DFT-HSE06 gives Ba8Bi4H2O in I4/mmm an average volume per atom of 35.3 Å³/atom.

DFT-r2SCAN predicts that tetragonal Ge3PrRh in I4mm, No. 107 has an average volume per atom of 19.6 Å³/atom.

DFT-r2SCAN predicts that TlTa3O9 in P21/m has an average volume per atom of 12.7 Å³/atom.

DFT-HSE06 gives rhombohedral sodium lutetium sulfide in R-3m, No. 166 an average volume per atom of 21.8 Å³/atom. Experimentally, NaLuS2 (R-3m) has a volume of 21.69 Å³/atom (300 K, diffraction).

rev-vdW-DF2 gives tetragonal AsPo2SiZr2 in P-4m2, No. 115 an average volume per atom of 24.7 Å³/atom.

DFT-r2SCAN gives langasite-type BNGS an average volume per atom of 14.3 Å³/atom.

DFT-HSE06 predicts that cubic Cd4OS3 in P-43m, No. 215 has an average volume per atom of 22.8 Å³/atom.

DFT-r2SCAN predicts that monoclinic C6HfNb5 in C2/m, No. 12 has an average volume per atom of 11.4 Å³/atom.

r2SCAN+rVV10 predicts that orthorhombic Bi2La2Rh3 in Pmmn, No. 59 has an average volume per atom of 23.9 Å³/atom.

DFT-HSE06 predicts that orthorhombic AlO6Sc3 in Cmc21, No. 36 has an average volume per atom of 10.8 Å³/atom.

r2SCAN+rVV10 gives monoclinic HgPdSr2 in P21/m, No. 11 an average volume per atom of 29.8 Å³/atom.

DFT-r2SCAN predicts that hexagonal O11Sb4Sr in P6322, No. 182 has an average volume per atom of 12.9 Å³/atom.